Simulation summary

Lu2C2N4O (space group C2/c), ε_biax = -1.5% in the (001) plane, all other strains zero | r²SCAN | computed direct gap E_g,dir: 4.180 eV
MgCd4Zn2Te7 (space group Imm2), +2% uniaxial strain along [100] | GGA-PBEsol | computed direct gap E_g,dir: 0.854 eV
normal spinel magnesium aluminate, ε_biax = -1.5% in the (110) plane, all other strains zero | r²SCANh | computed direct gap E_g,dir: 7.354 eV
RbGaBr6 (space group P1) | HSE06@PBE | computed direct gap E_g,dir: 3.437 eV
Ba2ScBiO6 (space group Fm-3m) | DFT-LDA | computed direct gap E_g,dir: 1.592 eV
CuPt-ordered Ga2PAs, at p = 0.5 GPa | GW (G₀W₀@PBE) | computed direct gap E_g,dir: 1.861 eV [experimental value: GaP0.5As0.5 (alloy, F-43m): smallest direct gap 2.04 eV (polycrystal, 1e+17 carriers per cm³, 300 K, electroreflectance)]
CF-type monocalcium aluminate, biaxially strained by -1.5% in the (001) plane | r²SCAN | computed direct gap E_g,dir: 5.316 eV
Sr6SSe3Te2 (space group C2/m) | HSE | computed direct gap E_g,dir: 2.810 eV
RhC6N6H3 (space group P-31m), using the CoC6N6H3 cell parameters | optB88-vdW+U | computed direct gap E_g,dir: 5.800 eV
arsenic pentachloride (AsCl5) (space group P6_3/mmc), using the SbCl5 cell parameters | HSE06+D3 | computed direct gap E_g,dir: 2.894 eV
BiScCa2O6 (space group Fm-3m) | HSE | computed direct gap E_g,dir: 4.178 eV
SnCaN2 (space group P4/nmm) | AM05 | computed direct gap E_g,dir: 1.201 eV [experimental value: SnCaN2 (R-3m): band gap 2.3 eV (UV-vis diffuse reflectance)]
C4H5N3O2 (space group P1), +1.5% [100] uniaxial strain | DSH | computed direct gap E_g,dir: 5.103 eV
Cd6S2SeTe3 (space group Cm), biaxially strained by -1% in the (001) plane | mTASK | computed direct gap E_g,dir: 1.837 eV
strontium indate (SrIn2O4) (space group R-3m), using the SrBi2O4 cell parameters | HSE06+D3 | computed direct gap E_g,dir: 1.801 eV [experimental value: unstrained SrIn2O4 (tunnel structure, Pnma): band gap 3.6 eV]
Be3Cd5Se6Te2 (space group R3m) | CAM-B3LYP | computed direct gap E_g,dir: 3.292 eV
SrCa4MgS6 (space group C2/m) | DSH | computed direct gap E_g,dir: 4.872 eV | median photon energy of the optical transitions: 8.401 eV
CaAu2SiS4 (space group I222), on the lattice of SrAu2SiS4 | DD-r²SCANH | computed direct gap E_g,dir: 2.993 eV
Ga3In2P4Sb (space group Cm) | GAM | computed direct gap E_g,dir: 0.975 eV
SnZnO2 (space group Pmmn) | GGA-PBEsol | computed direct gap E_g,dir: 0.791 eV
Nb3TaO8F4 (space group Pmm2) | HSE | computed direct gap E_g,dir: 3.476 eV
Sn2ZrPbO6 (space group P4mm), at 2.5 GPa | HSE12 | computed direct gap E_g,dir: 3.620 eV
UCa2Sb2O10 (space group C2/m) | GGA-PBEsol | computed direct gap E_g,dir: 2.311 eV
Sr6SbP5 (space group P31m) | HSE | computed direct gap E_g,dir: 1.716 eV
TiZrSe2H2Br2 (space group R3m) | r²SCAN+rVV10 | computed direct gap E_g,dir: 1.480 eV
InScYN3 (space group Imm2), +1.5% strain along the [001] axis, no transverse cell relaxation | HSE | computed direct gap E_g,dir: 2.625 eV
NbTaAl2O8 (space group Cm), ε_biax = -3% in the (100) plane, all other strains zero | HSE06@PBE | computed direct gap E_g,dir: 6.046 eV
AlInSe2 (space group I-42d) | PBEsol0 | computed direct gap E_g,dir: 2.881 eV
AlKTe2 (space group P4_2/m), biaxially strained by -3% in the (001) plane | GGA-PBEsol | computed direct gap E_g,dir: 2.105 eV
C10H10Cl2CdN6O2 (space group P-1), biaxially strained by +1.2% in the (001) plane | rVV10 | computed direct gap E_g,dir: 2.508 eV
Ba2Sc2O5 (space group C2/m) | RS-DDH | computed direct gap E_g,dir: 6.058 eV | median photon energy of the optical transitions: 10.45 eV
3R-silver indium oxide | M06-SX | computed direct gap E_g,dir: 2.942 eV [experimental value: smallest direct gap 3.0 eV (3-layer polytype, powder, diffuse reflectance)]